Computed values

| Formula | Space group | Method | Remark | Result | observed |
|---|---|---|---|---|---|
| Hf3C2N | P-3m1 | PET-OMAD-S (machine-learned potential) | - | shear modulus (Hill average) 169.0 GPa; Young's modulus (Hill average) 410.8 GPa; elastic constant C11 458.7 GPa; elastic constant C12 123.2 GPa; elastic constant C13 143.4 GPa; elastic constant C33 431.1 GPa | - |
| LuSeH | P-6m2 | DFT (PBEsol) | - | shear modulus (Hill average) 76.23 GPa; Young's modulus (Hill average) 180.4 GPa; elastic constant C11 192.6 GPa; elastic constant C12 51.77 GPa; elastic constant C13 40.77 GPa; elastic constant C33 202.2 GPa | - |
| ScBiO4 | Cmmm | DFT (PBEsol) | - | shear modulus (Hill average) 72.83 GPa; Young's modulus (Hill average) 189.6 GPa; Poisson's ratio (Hill average) 0.301; longitudinal speed of sound in a polycrystal 6.119 km/s; transverse speed of sound in a polycrystal 3.262 km/s; elastic Debye temperature 463.2 K | - |
| Ir3Fe3Ni | Cmcm | PET-OMat-S (machine-learned potential) | not the ground state | shear modulus (Hill average) 93.54 GPa; Young's modulus (Hill average) 230.9 GPa; highest zone-centre vibration of the computed cell 256.0 cm⁻¹; energy of mixing from Ir3Ni4 and Ir3Fe4 in the I4/mmm structure -3.366 meV/atom; Poisson's ratio (Hill average) 0.235; longitudinal speed of sound in a polycrystal 4.260 km/s | - |
| MgGeO3 | P21/m | MACE-MPA-0+D3(BJ) (machine-learned potential) | - | shear modulus (Hill average) 33.31 GPa; Young's modulus (Hill average) 84.98 GPa; Poisson's ratio (Hill average) 0.275 | - |
| MgVO3 | Cmcm | DFT (PBEsol) | - | shear modulus (Hill average) 34.61 GPa; Young's modulus (Hill average) 94.41 GPa; largest spin moment on one atom 0.754 μB; Poisson's ratio (Hill average) 0.364 | - |
| Pt2NiZn | I4/mmm | MACE-MPA-0 (machine-learned potential) | - | shear modulus (Hill average) 67.75 GPa; Young's modulus (Hill average) 182.2 GPa; elastic constant C11 263.2 GPa; elastic constant C12 148.9 GPa; elastic constant C13 173.6 GPa; elastic constant C33 245.0 GPa | - |
| Rb2PtC6N6 | P-31m | SevenNet-l3i5+D3(BJ) (machine-learned potential) | - | shear modulus (Hill average) 4.85 GPa; Young's modulus (Hill average) 13.20 GPa; elastic constant C11 21.06 GPa; elastic constant C12 12.75 GPa; elastic constant C13 14.45 GPa; elastic constant C33 18.23 GPa | - |
| RbGeVCl6 | P312 | DFT (PBEsol) | - | shear modulus (Hill average) 6.95 GPa; Young's modulus (Hill average) 18.42 GPa; elastic constant C11 36.00 GPa; elastic constant C12 20.40 GPa; elastic constant C13 10.87 GPa; elastic constant C33 17.73 GPa | - |
| In5AlAs4P2 | P1 | PET-OMAD-S (machine-learned potential) | - | shear modulus (Hill average) 27.47 GPa; Young's modulus (Hill average) 71.26 GPa; highest zone-centre vibration of the computed cell 383.1 cm⁻¹; energy of mixing from In5AlAs6 and In5AlP6 in the R3 structure 2.666 meV/atom; Poisson's ratio (Hill average) 0.297; Vickers hardness (empirical estimate) 4.148 GPa | - |
| La3AuAl3Si2 | P-62m | MACE-MPA-0 (machine-learned potential) | - | shear modulus (Hill average) 33.52 GPa; Young's modulus (Hill average) 88.47 GPa; elastic constant C11 98.71 GPa; elastic constant C12 67.92 GPa; elastic constant C13 62.92 GPa; elastic constant C33 168.6 GPa | - |
| mercury selenide (HgSe) | Pnma | PET-OMat-S+D3(BJ) (machine-learned potential) | - | shear modulus (Hill average) 11.05 GPa; Young's modulus (Hill average) 28.49 GPa; Poisson's ratio (Hill average) 0.290 | HgSe (F-43m): shear modulus 14.8 GPa (isotropic average of measured elastic constants), Poisson's ratio 0.361 (isotropic average of measured elastic constants) |
| Ti3AlN | Cmcm | SevenNet-0 (machine-learned potential) | - | shear modulus (Hill average) 51.42 GPa; Young's modulus (Hill average) 136.2 GPa; Poisson's ratio (Hill average) 0.325; longitudinal speed of sound in a polycrystal 6.775 km/s; transverse speed of sound in a polycrystal 3.450 km/s; elastic Debye temperature 475.4 K | - |
| Zr2W2C3 | R-3m | PET-OMat-S (machine-learned potential) | - | shear modulus (Hill average) 107.5 GPa; Young's modulus (Hill average) 281.6 GPa; elastic constant C11 434.6 GPa; elastic constant C12 118.6 GPa; elastic constant C13 168.8 GPa; elastic constant C33 440.5 GPa | - |
| LaBiO3 | P21/c | MACE-MPA-0 (machine-learned potential) | - | shear modulus (Hill average) 24.40 GPa; Young's modulus (Hill average) 61.55 GPa; Poisson's ratio (Hill average) 0.261; longitudinal speed of sound in a polycrystal 3.237 km/s; transverse speed of sound in a polycrystal 1.840 km/s; elastic Debye temperature 231.4 K | - |
| In6As5Sb | P-4m2 | DFT (PBEsol) | - | shear modulus (Hill average) 24.78 GPa; Young's modulus (Hill average) 64.33 GPa; elastic constant C11 90.86 GPa; elastic constant C12 26.76 GPa; elastic constant C13 42.15 GPa | - |
| rock-salt tin(II) telluride | Fm-3m | r²SCAN+rVV10 | - | shear modulus (Hill average) 32.18 GPa; Young's modulus (Hill average) 78.52 GPa; Poisson's ratio (Hill average) 0.220 | shear modulus 20.8 GPa (isotropic average of measured elastic constants), Young's modulus 51.2 GPa (ultrasonic pulse echo), Poisson's ratio 0.3 (ultrasonic pulse echo) |
| Sc8ZrN6 | R-3 | SevenNet-l3i5 (machine-learned potential) | - | shear modulus (Hill average) 55.76 GPa; Young's modulus (Hill average) 147.4 GPa; elastic constant C11 264.4 GPa; elastic constant C12 127.3 GPa; elastic constant C13 69.32 GPa; elastic constant C33 204.3 GPa | - |
| CsAlBiH | P3m1 | DFT (r2SCAN) | - | shear modulus (Hill average) 15.05 GPa; Young's modulus (Hill average) 37.44 GPa; elastic constant C11 58.53 GPa; elastic constant C12 17.00 GPa; elastic constant C13 11.95 GPa; elastic constant C33 31.80 GPa | - |
| Ag4CuZn5 | P4/mmm | PET-MAD-S 1.6 (machine-learned potential) | - | shear modulus (Hill average) 26.14 GPa; Young's modulus (Hill average) 71.75 GPa; elastic constant C11 105.0 GPa; elastic constant C12 85.01 GPa; elastic constant C13 91.28 GPa; elastic constant C33 98.88 GPa | - |
| Zn2Ga2Al3 | C2/m | MACE-MPA-0 (machine-learned potential) | - | shear modulus (Hill average) 11.65 GPa; Young's modulus (Hill average) 32.98 GPa; Poisson's ratio (Hill average) 0.416; longitudinal speed of sound in a polycrystal 4.032 km/s; transverse speed of sound in a polycrystal 1.528 km/s; elastic Debye temperature 201.9 K | - |
| cubic barium stannate | - | rigid-ion Morse (force field) | - | shear modulus (Hill average) 92.23 GPa; Young's modulus (Hill average) 230.7 GPa; elastic constant C11 267.3 GPa; elastic constant C12 97.52 GPa; elastic constant C44 97.49 GPa; Poisson's ratio (Hill average) 0.251 | shear modulus 99.9 GPa (cubic, ceramic), Young's modulus 244 GPa (cubic, ceramic, 298 K, about 95% dense), Poisson's ratio 0.22 (cubic, ceramic, 298 K, about 95% dense, derived from measured E and G) |
| TiW2Mn | P4/nmm | MACE-MPA-0 (machine-learned potential) | - | shear modulus (Hill average) 88.16 GPa; Young's modulus (Hill average) 236.9 GPa; elastic constant C11 360.6 GPa; elastic constant C12 210.3 GPa; elastic constant C13 174.1 GPa; elastic constant C33 432.2 GPa | - |
| SrNi2Zn3 | Cmcm | SevenNet-l3i5 (machine-learned potential) | - | shear modulus (Hill average) 24.45 GPa; Young's modulus (Hill average) 66.26 GPa; Poisson's ratio (Hill average) 0.355; longitudinal speed of sound in a polycrystal 4.134 km/s; transverse speed of sound in a polycrystal 1.960 km/s; elastic Debye temperature 253.2 K | - |
| NaAgC2 | P4/mmm | DFT (PBEsol) | - | shear modulus (Hill average) 20.79 GPa; Young's modulus (Hill average) 53.57 GPa; elastic constant C11 40.29 GPa; elastic constant C12 13.62 GPa; elastic constant C13 3.93 GPa; elastic constant C33 403.4 GPa | - |
| Sc4SiGeO10 | I-4m2 | rigid-ion Morse (force field) | - | shear modulus (Hill average) 91.76 GPa; Young's modulus (Hill average) 235.4 GPa; highest zone-centre vibration of the computed cell 1012 cm⁻¹; energy of mixing from Sc2SiO5 and Sc2GeO5 in the I41/amd structure 5.276 meV/atom; Poisson's ratio (Hill average) 0.283; longitudinal speed of sound in a polycrystal 9.198 km/s | - |
| MgZn3Bi2Sb2N8 | P1 | MACE-MPA-0+D3(BJ) (machine-learned potential) | doubtful: it relaxed to a cell whose proportions differ from the given one's by over 8% | shear modulus (Hill average) 36.32 GPa; Young's modulus (Hill average) 99.33 GPa; highest zone-centre vibration of the computed cell 606.4 cm⁻¹; energy of mixing from Mg2BiSbN4 and Zn2BiSbN4 in the Pmn21 structure 0.009 meV/atom; Poisson's ratio (Hill average) 0.368; longitudinal speed of sound in a polycrystal 4.978 km/s | - |
| RaCoN3 | C2/m | PET-MAD-S 1.6 (machine-learned potential) | - | shear modulus (Hill average) 13.15 GPa; Young's modulus (Hill average) 36.33 GPa; Poisson's ratio (Hill average) 0.381; longitudinal speed of sound in a polycrystal 3.483 km/s; transverse speed of sound in a polycrystal 1.527 km/s; elastic Debye temperature 191.5 K | - |
| BaRh3Ge2 | P6/mmm | PET-OMAD-S (machine-learned potential) | - | shear modulus (Hill average) 66.04 GPa; Young's modulus (Hill average) 169.9 GPa; elastic constant C11 200.1 GPa; elastic constant C12 63.36 GPa; elastic constant C13 112.8 GPa; elastic constant C33 242.9 GPa | - |
| MgPtAs | F-43m | PET-OMat-S (machine-learned potential) | - | shear modulus (Hill average) 19.35 GPa; Young's modulus (Hill average) 54.29 GPa; elastic constant C11 107.2 GPa; elastic constant C12 85.60 GPa; elastic constant C44 28.62 GPa; Poisson's ratio (Hill average) 0.403 | - |
| Sc8TeSe7 | C2/m | PET-MAD-S 1.6 (machine-learned potential) | - | shear modulus (Hill average) 48.06 GPa; Young's modulus (Hill average) 121.5 GPa; highest zone-centre vibration of the computed cell 261.4 cm⁻¹; energy of mixing from ScTe and ScSe in the P63/mmc structure 21.62 meV/atom; Poisson's ratio (Hill average) 0.263; longitudinal speed of sound in a polycrystal 5.396 km/s | - |
| NbTa7Mo | Imm2 | SevenNet-l3i5 (machine-learned potential) | - | shear modulus (Hill average) 27.82 GPa; Young's modulus (Hill average) 79.82 GPa; highest zone-centre vibration of the computed cell 183.8 cm⁻¹; energy of mixing from NbMo8 and NbTa8 in the I4/mmm structure -30.80 meV/atom; Poisson's ratio (Hill average) 0.434; longitudinal speed of sound in a polycrystal 4.013 km/s | - |